DFT results

WMoSe4 in Pm, sheet, 4 layers | r²SCAN+rVV10 | computed energy gap: 1.02 eV [expt.: Mo0.5W0.5Se2 (monolayer, P63/mmc): optical gap 1.65 eV (monolayer, 12 K, photoluminescence)]
rhombohedral Al4C3(11-20) surface, 6.7 Å film | WC | computed energy gap: 1.41 eV [expt.: bulk Al4C3 (R-3m): band gap 3.0 eV (approximate value)]